First-principles data

PBEsol gives TaWGe (P-62m) a volume of 16 Å³/atom.
optB88-vdW gives a Sn-on-Ti substitution (3-fold site) in rhombohedral Ti8C5 (R-3m) (1 in 16) a density of states within about 0.4 eV of the Fermi level of 0.491 states/eV per atom.
HSE06 gives NaMnO4 (P21/c) a lattice constant a of 6.049 Å, a lattice constant b of 8.616 Å, a lattice constant c of 8.802 Å and a β of the conventional cell of 126.9 °. When it is measured, a = 5.73 Å (single crystal, single-crystal X-ray diffraction, on the paper's own axes).
PBEsol gives monoclinic CuAu2Pd2 (C2/m) a density of states within about 0.2 eV of the Fermi level of 0.370 states/eV per atom.
HSE06 predicts that the neutral Cu interstitial in tetragonal Ca2LiNTe (P4/mmm) (30-atom cell) has a calculated widest gap near the Fermi level of 1.177 eV and a calculated gap between filled and empty levels of 0.000 eV.
r2SCAN gives a neutral In vacancy in In2Al5Sb7 (I-4m2) (28-atom cell) a calculated gap between filled and empty levels of 0.000 eV.
PBEsol predicts that neutral Si on the Pt site in orthorhombic Pt2EuSi2 (Fmmm) (30-atom cell) has a net spin moment of the cell of 0.000 μB and a largest spin moment on one atom of 6.648 μB.
r²SCAN+SOC gives the trigonal HgNaRbF6(11-20) surface (P312) (8.8 Å film) an electron affinity of 7.7 eV.
HSE06 predicts that a neutral Zr vacancy in YZrAs (I4/mmm) (30-atom cell) has a density of states within about 0.4 eV of the Fermi level of 0.669 states/eV per atom.
r2SCAN predicts that the rhombohedral MoBaF6(11-20) surface (R-3m) (11.2 Å film) has an ionization energy of 5.5 eV.
r2SCAN gives a neutral missing Si atom (site 4 of 5) in monoclinic SnSi5CGe5 (Cm) (36-atom cell) a mean outward shift of the defect site's first shell of neighbours of -0.358 Å and a largest shift of a host atom of 0.442 Å.
PET-OMat-S (machine-learned potential) gives orthorhombic Cu2Ni3Co (Pmn21) an energy of formation of 0.1 eV/atom.
PBEsol gives the monoclinic InPdCa4(100) surface (C2/c) (8.5 Å film) a work function of 2.5 eV.
r²SCAN+SOC predicts that a neutral missing Th atom in tetragonal Ir2ThGe2 (P4/nmm) (40-atom cell) has a density of states within about 0.4 eV of the Fermi level of 0.449 states/eV per atom.
PET-OMat-S (machine-learned potential) gives an In-on-Bi substitution (11-fold site) in a sheet of BiCu (1 in 16) a substitution energy of 0.1 eV.
optPBE-vdW predicts that a Co-on-Se substitution in β-gallium selenide (1 in 16) has a calculated gap between filled and empty levels of 0.000 eV.
r2SCAN gives a neutral Ni vacancy (next to 6 Al, 4 Ni and 2 Ti) in TiMoNi2Al4 (Pmm2) (32-atom cell) a density of states within about 0.4 eV of the Fermi level of 0.599 states/eV per atom.
PET-OMAD-S (machine-learned potential) gives neutral Ag on the Ca site in trigonal Ag3Ca3As2Sb (P31m) (27-atom cell, from the pure elements) a defect formation energy of 2.9 eV.
r2SCAN gives the (100) surface of Ag2Cu3 (P4/mmm) (6.9 Å film) a density of states within about 0.2 eV of the Fermi level of 0.287 states/eV per atom.
r²SCAN+SOC gives the tetragonal CuAuSrGe2(100) surface (I-4m2) (6.5 Å film) a density of states within about 0.2 eV of the Fermi level of 0.460 states/eV per atom.
PBEsol predicts that monoclinic Ni2YLaO5 (Pm) has an energy of formation of -2.4 eV/atom.
WC predicts that the (110) surface of ZnGeN2 (I-42d) (4.8 Å film) has a calculated smallest direct gap of 1.441 eV. In experiments on bulk ZnGeN2 (orthorhombic, Pna21), the band gap is 3.3 eV.
r²SCAN+D3(BJ)-ATM gives an isolated sheet of monoclinic PtSn4S8Se2 (Cm) (1 layer) an electron affinity of 4.9 eV.
OFR2 predicts that orthorhombic Ti5Sb (Cmmm) (remark: doubtful: it includes the strain energy of another functional's geometry) has an energy of formation of -0.3 eV/atom.